Simulation summary

At the LDA level, the alpha-cristobalite SiO2(100) surface in P41212 (slab thickness = 7.5 Å) shows a conduction band minimum below the vacuum level of 2.89 eV. As measured, SiO2 (amorphous) has an electron affinity of 0.9 eV (300 K, approximate).
At the PBE level, the (100) surface of SnCd2Te3 in I4/mmm (8.8 Å film) shows a conduction band minimum below the vacuum level of 4.67 eV.
At the PBE level, ferroelectric LiNbO3 shows a theoretical energy band gap of 3.53 eV. In the lab, it shows an optical gap of 3.81 eV (powder, direct allowed Tauc fit, UV-Visible Tauc plot).
At the PBE level, TaNiAl2 in I-4m2 shows a DOS within ~0.2 eV of E_F of 0.781 states/eV per atom and an average v_F of 3.239 10⁵ m/s.
According to MACE-MPA-0 (machine-learned potential), As substituting for Sb in CaZn2Sb2 in P-3m1 (1 in 12) has a substitution energy E_sub of -0.33 eV.
According to WC, the Ge5SSe2Te2(11-20) surface in R3m (slab thickness = 8.0 Å) has an E_vac − E_VBM of 4.81 eV.
At the WC level, the (110) surface of K2BrI in P4/mmm (5.9 Å film) shows an E_vac − E_VBM of 5.08 eV.
At the r²SCAN+D3(BJ) level, a neutral missing indium atom (VIn) in HgAlInS2Se2 in C2 (supercell size: 35 atoms) shows a net magnetic moment of the simulation cell (spin only) of 1 μ_B and a largest local spin magnetic moment μ_spin of 0.280 μ_B.
According to LDA, the MnFe(110) surface in Pm-3m (slab thickness = 5.8 Å) (remark: doubtful) has a mean nearest-neighbour distance of 2.310 Å, a z_max − z_min of the slab's atomic positions of 4.035 Å and a smallest interatomic separation of 2.237 Å.
According to PBE, the WMo3(010) surface in Cmmm (slab thickness = 8.9 Å) (remark: doubtful) has a DOS within ~0.2 eV of E_F of 0.984 states/eV per atom.
At the r2SCAN level, beta-HGaO2 shows a unit cell dimension a of 2.967 Å, a lattice constant b of 4.337 Å and a length of lattice vector c of 4.907 Å.
At the PBEsol level, the (11-20) surface of PbGeCSi in P3m1 (7.6 Å film) shows a γ_surf of 0.80 J/m^2.
According to MACE-MPA-0 (machine-learned potential), marcasite-type CrSb2 has an average volume per atom of 22.9 A^3/atom. When it is measured, the volume is 22.59 Å³/atom (diffraction).
According to RPBE, Nb5W3C8 in I4/mmm has a theoretical energy band gap of 0.00 eV.
According to revPBE+D3(BJ), a neutral missing oxygen atom (VO) (site 2 of 6) in Cd2SeSO8 in Pm (24-atom simulation cell, with respect to the elemental phases) (remark: doubtful: it includes the strain energy of another functional's geometry) has an E_f of 0.96 eV.
According to PBEsol, PtPdAlZn in Fmmm has a mean separation ⟨d⟩ between aluminum and its 12 closest neighbors of 2.716 Å.
According to r²SCAN+D4, a neutral missing magnesium atom (VMg) in beta-MgCl2 (+1% biaxial strain in the (0001) plane, 72-atom supercell) has a net magnetic moment of the simulation cell (spin only) of 2 μ_B and a largest local spin magnetic moment μ_spin of 0.238 μ_B.
At the HSE06@PBE level, the SrCl2(010) surface in Pnnm (slab thickness = 10.0 Å) shows a theoretical energy band gap of 6.42 eV. Experiment gives bulk SrCl2 (Fm-3m) a band gap of 7.5 eV.
At the revPBE level, the (11-20) surface of O3-NaCoO2 in R-3m (7.3 Å film) (remark: doubtful: it includes the strain energy of another functional's geometry) shows a γ_surf of 1.46 J/m^2.
According to PET-OMat-S (machine-learned potential), Ga3AsN2 in Cmc21 has a formation energy from the elements of -0.28 eV atom⁻¹.
According to PBE, the (010) surface of FeCoNi in Imm2 (3.5 Å film) has a vacuum work function of 4.64 eV.
According to PBEsol, a neutral missing molybdenum atom (VMo) (next to 8 Al and 2 Ni) in Mo2CuNiAl8 in P4/mmm (24-atom simulation cell, with respect to the elemental phases) has an E_f of 3.10 eV.
According to PBEsol, the (11-20) surface of HfZr3N4 in P-6m2 (6.3 Å film) has a mean nearest-neighbour distance of 2.134 Å, a z_max − z_min of the slab's atomic positions of 4.644 Å and a smallest interatomic separation of 2.060 Å.
According to HSE06, the GeSiO4(110) surface in C2221 (slab thickness = 5.1 Å) has a theoretical minimum vertical band gap of 6.008 eV.
According to optB88-vdW, IrO2 in P42/mnm has an average volume per atom of 10.9 A^3/atom. When IrO2 (P42/mnm) is measured, the volume is 10.68 Å³/atom (diffraction).
According to PBE, the Sn2Ge2SeTe3(010) surface in Cm (slab thickness = 8.6 Å) has a γ_surf of 0.19 J/m^2.
At the r2SCAN level, a neutral Ge-on-Si antisite (next to 4 Si) in GeSi2 in Imm2 (30-atom cell, Si-rich) shows an E_f of 0.00 eV.
According to r2SCAN, Ti2CN in I41/amd has a DOS within ~0.4 eV of E_F of 0.294 states/eV per atom.
At the PBE+D2 level, 1T-CoTe2 shows a DOS within ~0.2 eV of E_F of 0.534 states/eV per atom and an average v_F of 5.387 10⁵ m/s.
At the PBE level, the (11-20) surface of InAlNSb in P3m1 (3.9 Å film) shows a mean nearest-neighbour distance of 2.080 Å, a z_max − z_min of the slab's atomic positions of 3.295 Å and a smallest interatomic separation of 1.792 Å.
According to LDA, a 2D sheet of HfSSe in P3m1 (number of layers: 4) (remark: doubtful) has a conduction band minimum below the vacuum level of 5.42 eV.
According to LDA, Co2C in Pnnm has a unit cell dimension a of 4.255 Å, a lattice constant b of 4.287 Å and a length of lattice vector c of 2.828 Å. In the lab, Co2C (Pnnm) shows a = 4.465 Å (powder, on the paper's own axes).